First-principles data

Q: What does AFQMC on the volume (with the RPA's size correction and r2SCAN's curve) give for RbBa2IO6 [Fm-3m]?
A: The equilibrium volume V0 from auxiliary-field QMC is 16.73 Å3/atom and the AFQMC bulk modulus is 87 GPa.

Q: What does r2SCAN+U give for LiMg5Co2O8 [No. 71]?
A: The mass density is 4.24 g cm⁻³.

Q: What does GGA-PBE give for barium gadolinium fluoride [No. 15]?
A: The largest atomic magnetic moment is 6.79 μ_B, the Js is 0.00 T and the energy advantage of parallel spin alignment over the best alternative arrangement is 0.0 meV per magnetic atom.

Q: What does r2SCAN+U give for BaNiO2 [No. 152]?
A: The largest atomic magnetic moment is 1.59 μ_B, the Js is 0.35 T and the energy advantage of parallel spin alignment over the best alternative arrangement is 2.5 meV per magnetic atom.

Q: What does r²SCAN give for Sr2MnOsO6 [No. 82] (remark: the magnetic order is undecided)?
A: The largest atomic magnetic moment is 3.35 μ_B, the Js is 0.39 T and the Fermi-level spin polarization magnitude is 100 %.

Task: estimate the r²SCAN result for Na3Fe2CuAs3 [No. 67].
Answer: calculated E_gap 0.5 eV

Task: estimate the HSE06 result for lithium dimolybdate [No. 5].
Answer: calculated E_gap 5.5 eV

Q: What does GGA-PBE give for Y2CoAlO6 [P21/m]?
A: The formation energy from the elements is -2.8 eV atom⁻¹.

Task: estimate the r2SCAN+U+rVV10 result for thortveitite-type manganese(II) pyrovanadate.
Answer: formation energy from the elements -2.3 eV atom⁻¹

Task: estimate the GGA-PBE result for CaMg [No. 221] (NSP calculation).
Answer: mass density 1.71 g cm⁻³, E_coh 1.79 eV atom⁻¹ and DOS at EF 0.86 per eV per atom

Task: estimate the r²SCAN result for HfTaCo2 [No. 225].
Answer: magnetization M 0.7 μ_B/atom

Task: estimate the r2SCAN+U result for Co5O8 [C2/m].
Answer: formation energy from the elements -1.0 eV atom⁻¹

Q: What does r2SCAN+U give for MnSnO4 [No. 65]?
A: The calculated minimum direct energy gap is 1.65 eV.

Q: What does r2SCAN+U give for LiLa2MnO6 [No. 14]?
A: The mass density is 6.32 g cm⁻³, the decomposition energy (negative if stable) is 52 meV/atom and the DOS at EF is 0.57 per eV per atom.

Task: estimate the r2SCAN+rVV10 result for Gd2CuO4 [I4/mmm].
Answer: largest atomic magnetic moment 6.84 μ_B, Js 0.00 T and energy advantage of parallel spin alignment over the best alternative arrangement -27 meV per magnetic atom

Task: estimate the r²SCAN result for YPdAs [No. 186].
Answer: mean atomic volume 20 Å3/atom

Task: estimate the r2SCAN+rVV10 result for boron thiophosphate [No. 82].
Answer: magnetization M 0.0 μ_B/atom

Task: estimate the HSE06 result for CsTaI6 [No. 15].
Answer: calculated minimum direct energy gap 1.64 eV

Q: What does r²SCAN give for Ti2Mn3Fe [No. 194]?
A: The magnetization M is 0.0 μ_B/atom.

Q: What does r2SCAN+rVV10 give for CoTaTe2 [No. 14]?
A: The mass density is 9.00 g cm⁻³, the E_coh is 4.89 eV atom⁻¹ and the DOS at EF is 0.21 per eV per atom.

Task: estimate the optB86b-vdW result for MgZrPt2Sb2 [No. 115].
Answer: magnetization M 0.0 μ_B/atom

Task: estimate the GGA-PBE result for Ti2TaOs3Si3 [No. 46].
Answer: mean atomic volume 15 Å3/atom

Task: estimate the r²SCAN result for GdAuBi [No. 216].
Answer: largest atomic magnetic moment 7.07 μ_B, Js 0.00 T, Fermi-level spin polarization magnitude 0.0 % and energy advantage of parallel spin alignment over the best alternative arrangement -15 meV per magnetic atom

Q: What does rev-vdW-DF2 give for KBe2AsSe [No. 107]?
A: The magnetization M is 0.0 μ_B/atom.

In experiments on Gd2O3 (Ia-3), the volume is 15.70 Å³/atom (diffraction).
Q: What does HSE06 give for bixbyite gadolinium sesquioxide?
A: The mean atomic volume is 16 Å3/atom.

Q: What does HSE06 give for NiSiSe [No. 29]?
A: The calculated E_gap is 0.4 eV.

Q: What does GGA-PBE give for Ta3Si [No. 82] (NSP calculation)?
A: The mean atomic volume is 17 Å3/atom.

Q: What does HSE06 give for LiBeBO3 [No. 20]?
A: The calculated minimum direct energy gap is 8.83 eV.

Task: estimate the rev-vdW-DF2 result for BSF [No. 160].
Answer: mass density 2.48 g cm⁻³ and decomposition energy (negative if stable) -14 meV/atom

Q: What does r²SCAN give for CoOsIr [No. 40]?
A: The shear modulus is 164 GPa and the modulus of elasticity in tension is 421 GPa.

Task: estimate the r2SCAN+U result for Ac2NiTcO6 [No. 4].
Answer: mean atomic volume 13 Å3/atom

In experiments on La2CoMnO6 (P21/c), the saturation moment per atom is 0.568 μB (powder, 5 K, vibrating-sample magnetometry at 5 T).
Q: What does r²SCAN give for lanthanum cobalt manganese oxide [No. 14]?
A: The largest atomic magnetic moment is 2.66 μ_B, the Js is 0.60 T and the energy advantage of parallel spin alignment over the best alternative arrangement is 21 meV per magnetic atom.